First-principles data

Calculations on Na3Mn2O5 (P-1) with r2SCAN+U yield a V/N of 10.7 Å3/atom.
Calculations on Rh<sub>2</sub>Ga<sub>2</sub>Ge (P-4c2) with DFT-PBE yield a V/N of 15.8 Å3/atom.
In the lab, ZnGeN2 (Pna21) shows a volume of 11.40 Å³/atom (diffraction). With HSEsol, we obtain for ZnGeN2 (I-42d) a V/N of 11.1 Å3/atom.
Experimentally, LiF (Fm-3m) has a volume of 8.17 Å³/atom (diffraction). With DFT-r2SCAN, we obtain for wurtzite LiF (P6<sub>3</sub>mc) a V/N of 9.8 Å3/atom.
Calculations on TlFeF<sub>6</sub> (R-3) with DFT-r2SCAN yield a V/N of 13.9 Å3/atom.
With DFT-PBE, we obtain for NaBH<sub>4</sub> (P6<sub>3</sub>mc) a V/N of 10.3 Å3/atom.
Calculations on TiCo2Pt (P4/mmm) with DFT-r2SCAN yield a V/N of 12.9 Å3/atom.
Calculations on CoAsO<sub>4</sub> (Imma) with r2SCAN+U yield a V/N of 10.7 Å3/atom.
With DFT-r2SCAN, we obtain for MgV<sub>8</sub>O<sub>9</sub> (Pmmn) a V/N of 9.7 Å3/atom.
Calculations on corundum-type Lu<sub>2</sub>S<sub>3</sub> with r2SCANh yield a V/N of 23.7 Å3/atom.
With r2SCAN+rVV10, we obtain for NaCu<sub>2</sub>InI<sub>6</sub> (Cm) a V/N of 32.8 Å3/atom.
With DFT-r2SCAN, we obtain for MnCo<sub>3</sub>C (Pm-3m) a V/N of 10.5 Å3/atom.
With DFT-r2SCAN, we obtain for NaCrTe<sub>2</sub> (Fd-3m) a V/N of 25.9 Å3/atom.
With DFT-r2SCAN, we obtain for CsInH<sub>2</sub> (Cmcm) (nonmagnetic calculation) a V/N of 26.6 Å3/atom.
Calculations on TmInF<sub>6</sub> (P-6) with DFT-r2SCAN yield a V/N of 12.2 Å3/atom.
With DFT-r2SCAN, we obtain for SrAlO(BO<sub>3</sub>) (Pnma) a V/N of 11.0 Å3/atom.